DFT results

We ran SevenNet-0 (machine-learned potential) on Pb6CdSnTe8 (space group #10) and found that its shear modulus (VRH average) is 18.17 GPa, its E_VRH is 46.88 GPa, its Poisson's ratio from the Hill-averaged bulk and shear moduli is 0.290, its polycrystalline longitudinal elastic wave velocity vl is 2.848 km/s, its speed of sound (shear waves, polycrystal) is 1.549 km/s and its Debye temperature ΘD from the average sound velocity is 158.5 K.
When Co4RuNi (space group P-6m2) is calculated with MACE-MPA-0 (machine-learned potential), the shear modulus (VRH average) is 103.3 GPa, the E_VRH is 266.0 GPa, the C11 is 366.2 GPa, the C12 is 159.2 GPa, the C13 is 107.7 GPa and the C33 is 397.3 GPa.
We ran Stillinger-Weber (force field) on Zn2Hg2SeTe3 (space group P3m1) and found that its shear modulus (VRH average) is 17.92 GPa, its E_VRH is 47.92 GPa, its C11 is 75.97 GPa, its C12 is 38.19 GPa, its C13 is 34.37 GPa and its C33 is 75.28 GPa.
We ran SevenNet-l3i5 (machine-learned potential) on Sr2ZnO3 (space group P-3m1) (on the lattice of Ca2ZnO3) and found that its shear modulus (VRH average) is 34.21 GPa, its E_VRH is 96.02 GPa, its C11 is 184.6 GPa, its C12 is 160.1 GPa, its C13 is 141.6 GPa and its C33 is 237.3 GPa.
When TiFe4In (space group #216) is calculated with PET-OMat-S (machine-learned potential), the shear modulus (VRH average) is 77.75 GPa, the E_VRH is 186.2 GPa, the C11 is 189.1 GPa, the C12 is 59.17 GPa, the C44 is 87.68 GPa and the Poisson's ratio from the Hill-averaged bulk and shear moduli is 0.197.
When Nb2Mo3N5 (space group #187) is calculated with PET-OMat-S (machine-learned potential), the shear modulus (VRH average) is 165.4 GPa, the E_VRH is 425.3 GPa, the C11 is 542.0 GPa, the C12 is 189.6 GPa, the C13 is 221.0 GPa and the C33 is 642.9 GPa.
We ran PET-OMat-S (machine-learned potential) on MoFe2Ni5 (space group #139) and found that its shear modulus (VRH average) is 83.64 GPa, its E_VRH is 218.4 GPa, its C11 is 317.1 GPa, its C12 is 83.24 GPa, its C13 is 152.8 GPa and its C33 is 277.3 GPa.
We ran GGA-PBEsol on AgRa2ReO6 (space group #225) and found that its shear modulus (VRH average) is 27.86 GPa, its E_VRH is 76.67 GPa, its C11 is 138.7 GPa, its C12 is 85.23 GPa and its C44 is 28.63 GPa.
We ran MACE-MPA-0 (machine-learned potential) on PbMgSn2Se4 (space group Cmmm) and found that its shear modulus (VRH average) is 19.65 GPa, its E_VRH is 52.05 GPa, its Poisson's ratio from the Hill-averaged bulk and shear moduli is 0.324, its polycrystalline longitudinal elastic wave velocity vl is 3.515 km/s, its speed of sound (shear waves, polycrystal) is 1.792 km/s and its Debye temperature ΘD from the average sound velocity is 200.2 K.
We ran PET-MAD-S 1.6 (machine-learned potential) on In8Pb2AsP3 (space group Pm) and found that its shear modulus (VRH average) is 19.27 GPa, its E_VRH is 51.01 GPa, its Poisson's ratio from the Hill-averaged bulk and shear moduli is 0.324, its polycrystalline longitudinal elastic wave velocity vl is 3.237 km/s, its speed of sound (shear waves, polycrystal) is 1.652 km/s and its Debye temperature ΘD from the average sound velocity is 187.9 K.
When PtGe4 (space group #152) is calculated with SevenNet-0 (machine-learned potential), the shear modulus (VRH average) is 14.68 GPa, the E_VRH is 41.63 GPa, the C11 is 99.63 GPa, the C12 is 73.26 GPa, the C13 is 77.20 GPa and the C33 is 107.3 GPa.
When SrPdMnGe2 (space group #119) is calculated with MACE-MPA-0 (machine-learned potential), the shear modulus (VRH average) is 35.38 GPa, the E_VRH is 90.91 GPa, the C11 is 120.4 GPa, the C12 is 27.08 GPa, the C13 is 58.94 GPa and the C33 is 104.7 GPa.
When YS (space group #225) (using the LaS cell parameters) is calculated with PET-OMat-S (machine-learned potential), the shear modulus (VRH average) is 16.99 GPa, the E_VRH is 44.61 GPa, the C11 is 80.15 GPa, the C12 is 19.60 GPa, the C44 is 11.30 GPa and the Poisson's ratio from the Hill-averaged bulk and shear moduli is 0.313. When unstrained YS (Fm-3m) is measured, the Young's modulus is 125.5 GPa (single crystal, isotropic average of ultrasonic single-crystal elastic constants), the C11 is 250 GPa, the C12 is 20 GPa, the C44 is 30 GPa and the Poisson's ratio is 0.284 (single crystal, isotropic average of ultrasonic single-crystal elastic constants). When unstrained YS (NaCl type, Fm-3m) is measured, the shear modulus is 48.88 GPa (polycrystal).
When MnCoF6 (space group #148) is calculated with GGA-PBEsol, the shear modulus (VRH average) is 38.37 GPa, the E_VRH is 87.10 GPa, the C11 is 77.05 GPa, the C12 is -5.81 GPa and the C13 is 34.64 GPa.
When V7Cu (space group #139) is calculated with MACE-MPA-0 (machine-learned potential), the shear modulus (VRH average) is 46.08 GPa, the E_VRH is 126.0 GPa, the C11 is 226.6 GPa, the C12 is 126.1 GPa, the C13 is 126.1 GPa and the C33 is 210.1 GPa.
When AlSCl (space group #11) is calculated with r²SCAN+D3(BJ), the shear modulus (VRH average) is 10.36 GPa, the E_VRH is 25.70 GPa and the Poisson's ratio from the Hill-averaged bulk and shear moduli is 0.240.
We ran PET-OMat-S (machine-learned potential) on Nb2Ni2GeSi (space group #26) and found that its shear modulus (VRH average) is 90.64 GPa, its E_VRH is 235.2 GPa, its Poisson's ratio from the Hill-averaged bulk and shear moduli is 0.297, its polycrystalline longitudinal elastic wave velocity vl is 6.283 km/s, its speed of sound (shear waves, polycrystal) is 3.373 km/s and its Debye temperature ΘD from the average sound velocity is 464.9 K.
We ran PET-MAD-S 1.6 (machine-learned potential) on Ca2Rh3Zn (space group #166) and found that its shear modulus (VRH average) is 48.39 GPa, its E_VRH is 127.8 GPa, its C11 is 193.9 GPa, its C12 is 88.60 GPa, its C13 is 73.92 GPa and its C33 is 205.3 GPa.
When VCu8 (space group #139) is calculated with PET-OMat-S (machine-learned potential), the shear modulus (VRH average) is 43.09 GPa, the E_VRH is 117.1 GPa, the C11 is 209.7 GPa, the C12 is 72.98 GPa, the C13 is 128.7 GPa and the C33 is 159.7 GPa.
When BaSrCa2As2O (space group #107) is calculated with SevenNet-l3i5 (machine-learned potential), the shear modulus (VRH average) is 26.78 GPa, the E_VRH is 67.33 GPa, the C11 is 91.45 GPa, the C12 is 36.35 GPa, the C13 is 22.99 GPa and the C33 is 73.60 GPa.
When Zr2RuCo (space group R-3m) is calculated with PET-OMat-S (machine-learned potential) (remark: not the ground state), the shear modulus (VRH average) is 56.97 GPa, the E_VRH is 152.4 GPa, the frequency of the highest optical mode at Γ in the computed cell is 202.3 cm-1, the Poisson's ratio from the Hill-averaged bulk and shear moduli is 0.338, the polycrystalline longitudinal elastic wave velocity vl is 5.275 km/s and the speed of sound (shear waves, polycrystal) is 2.609 km/s.
We ran PET-OMat-S (machine-learned potential) on V3W6Mo2 (space group C2/m) and found that its shear modulus (VRH average) is 100.7 GPa, its E_VRH is 267.3 GPa, its Poisson's ratio from the Hill-averaged bulk and shear moduli is 0.328, its polycrystalline longitudinal elastic wave velocity vl is 5.253 km/s, its speed of sound (shear waves, polycrystal) is 2.660 km/s and its Debye temperature ΘD from the average sound velocity is 357.1 K.
We ran MACE-MPA-0 (machine-learned potential) on YSb2O4Cl (space group #123) and found that its shear modulus (VRH average) is 38.77 GPa, its E_VRH is 100.4 GPa, its C11 is 182.3 GPa, its C12 is 98.90 GPa, its C13 is 36.30 GPa and its C33 is 94.91 GPa.
We ran GGA-PBEsol on chalcopyrite AgAlS2 (space group #122) and found that its shear modulus (VRH average) is 21.15 GPa, its E_VRH is 57.98 GPa, its structural energy difference relative to the Ama2 form is -96.28 meV/atom, its Poisson's ratio from the Hill-averaged bulk and shear moduli is 0.370 and its polycrystalline longitudinal elastic wave velocity vl is 5.073 km/s.
When Y3Pd3Al2Cd (space group #38) is calculated with PET-OMat-S (machine-learned potential), the shear modulus (VRH average) is 29.19 GPa, the E_VRH is 78.85 GPa, the Poisson's ratio from the Hill-averaged bulk and shear moduli is 0.351, the polycrystalline longitudinal elastic wave velocity vl is 4.351 km/s, the speed of sound (shear waves, polycrystal) is 2.087 km/s and the Debye temperature ΘD from the average sound velocity is 254.4 K.
When SrSn2Se3 (space group #71) is calculated with GGA-PBEsol, the shear modulus (VRH average) is 24.25 GPa, the E_VRH is 62.94 GPa, the Poisson's ratio from the Hill-averaged bulk and shear moduli is 0.297, the polycrystalline longitudinal elastic wave velocity vl is 3.877 km/s and the speed of sound (shear waves, polycrystal) is 2.081 km/s.
When CaAuAs (space group #187) is calculated with PET-OMAD-S (machine-learned potential), the shear modulus (VRH average) is 28.43 GPa, the E_VRH is 74.57 GPa, the C11 is 149.2 GPa, the C12 is 80.31 GPa, the C13 is 30.71 GPa and the C33 is 73.59 GPa.
We ran SevenNet-0 (machine-learned potential) on BaAuLiGe2 (space group #119) and found that its shear modulus (VRH average) is 16.31 GPa, its E_VRH is 43.77 GPa, its C11 is 71.84 GPa, its C12 is 22.39 GPa, its C13 is 40.69 GPa and its C33 is 65.54 GPa.
When Eu2BiSb2 (space group #71) is calculated with PET-OMat-S (machine-learned potential), the shear modulus (VRH average) is 18.54 GPa, the E_VRH is 48.18 GPa, the Poisson's ratio from the Hill-averaged bulk and shear moduli is 0.299, the polycrystalline longitudinal elastic wave velocity vl is 2.874 km/s, the speed of sound (shear waves, polycrystal) is 1.538 km/s and the Debye temperature ΘD from the average sound velocity is 161.0 K.
We ran EAM (force field) on Fe2PdNi9 (space group #123) and found that its shear modulus (VRH average) is 66.87 GPa, its E_VRH is 175.9 GPa, its C11 is 209.4 GPa, its C12 is 134.3 GPa, its C13 is 137.8 GPa and its C33 is 192.2 GPa.
We ran PET-OMat-S (machine-learned potential) on Au4Ni (space group #139) and found that its shear modulus (VRH average) is 21.40 GPa, its E_VRH is 61.18 GPa, its C11 is 159.5 GPa, its C12 is 135.6 GPa, its C13 is 138.1 GPa and its C33 is 157.6 GPa.
We ran PET-OMat-S+D3(BJ) (machine-learned potential) on Sc4S2TeSeCl4 (space group Cm) and found that its shear modulus (VRH average) is 15.36 GPa, its E_VRH is 38.54 GPa and its Poisson's ratio from the Hill-averaged bulk and shear moduli is 0.254.